- YZn2Ge [Amm2, No. 38]: PBEsol minimum optical phonon frequency ω_min at the Γ point (imaginary modes negative) 60.32 cm-1
- TaRhAl [Imma, No. 74]: MACE-MPA-0 (machine-learned potential) volume per atom 15 Å^3/atom
- HfAuCu4 [F-43m, No. 216], (001) in-plane biaxial strain of +2%: PBEsol volume per atom 14 Å^3/atom
- Rh2As [Fm-3m, No. 225]: PBEsol minimum optical phonon frequency ω_min at the Γ point (imaginary modes negative) 223.0 cm-1, dimensionless electron–phonon coupling λ_el-ph 0.158, electronic mean free path ℓ at 300 K 23.65 nm
- Cu2InBSe4 [I-4]: evGW0@r²SCAN calculated band gap 1.4 eV
- Al3SiCN3 [Pm, No. 6]: PET-OMat-S (machine-learned potential) volume per atom 11 Å^3/atom
- CaMgPt2O6 [R3]: r²SCAN (remark: without LO-TO splitting) highest optical phonon frequency at Γ 631 cm-1
- Zr3NbGa2C2 [P3m1, No. 156]: HSE06 DOS near E_F (about ±0.2 eV) 0.281 states/eV per atom
- Zr2PdBi3 [P-4m2, No. 115]: MS-PBEl DOS near E_F (about ±0.2 eV) 0.601 states/eV per atom
- Ti2Mo2S5Te3 [P3m1, No. 156], +2.25% [1-100] uniaxial strain: HSE06+D3(BJ) volume per atom 20 Å^3/atom
- La5YAu4Cd2 [I4mm, No. 107], same cell size and shape as La5YAu4Zn2: HSE06 calculated band gap 0.0 eV
- MgCdHg4Te6 [P3m1, No. 156], (0001) in-plane biaxial strain of +1.5%: PET-OMat-S (machine-learned potential) (remark: without LO-TO splitting) highest optical phonon frequency at Γ 242 cm-1
- LiCuGa2Se4 [I-42m]: PBEsol Debye temperature from elastic constants 259.6 K
- ThCr2Si2-type LaCo2P2: AM05 net magnetization 0.2 μB/atom [experimental value: net moment 0.184 μB/atom (at 2 K, from Arrott plots of the magnetisation, on a single crystal)]
- SrI2 [R-3m, No. 166]: AFQMC atomization energy per atom 3.436 eV/atom [experimental value: SrI2 (Pbca): cohesive energy 234.3 kcal/mol (298 K)]
- HfW5Ga2 [P-4m2]: SOGGA (remark: doubtful) DOS near E_F (about ±0.2 eV) 0.418 states/eV per atom
- TaRhNiAu [I-4m2, No. 119]: HSE06 volume per atom 14 Å^3/atom
- NaRh3B [P6/mmm]: PBEsol calculated band gap 0.0 eV
- CdB2PbO6 [R-3], +1.2% biaxial strain in the (10-10) plane: M06-SX calculated band gap 3.2 eV
- Mo2RuAl3 [P6_3/mmc, No. 194], same cell size and shape as Nb2RuAl3: revTPSS calculated band gap 0.0 eV
- ordered AlP0.5As0.5 [R3m, No. 160]: SCAN directionally averaged hole effective mass (harmonic mean) 0.304 mₑ
- Sc2V2O7 [C2/m]: SOGGA largest local magnetic moment (spin contribution) 0.959 μB
- Ti4AuAg [Cmmm]: LDA E_f -0.2 eV/atom
- Ca4Sn3As5 [Cm]: PBEsol calculated band gap 0.0 eV
- chalcopyrite CdSiAs2 [I-42d]: HSE06 (remark: without LO-TO splitting) highest optical phonon frequency at Γ 395 cm-1
- NbAl [Cmcm, No. 63]: PBEsol electrical resistivity at 300 K 22 micro-ohm cm
- Cd3Mg2Se2Te3 [R3m, No. 160]: HSE06 (remark: doubtful: it includes the strain energy of another functional's geometry) E_f -0.8 eV/atom
- RhPdZnAl [P4mm], +3% uniaxial strain along [110], other dimensions held: PBEsol (remark: without LO-TO splitting) highest optical phonon frequency at Γ 316 cm-1
- MnIr3 [P4/mmm, No. 123], +2.25% biaxial strain in (110), no Poisson relaxation: PBEsol (remark: not the ground state) calculated band gap 0.0 eV
- Na2LiPb [F-43m]: PET-OMAD-S (machine-learned potential) (remark: without LO-TO splitting) highest optical phonon frequency at Γ 216 cm-1
- Zn3CdSSe2Te [P1, No. 1]: PBEsol m_e* 0.09 mₑ
- HfNbAg [P4/nmm, No. 129]: PBEsol incompressibility 146 GPa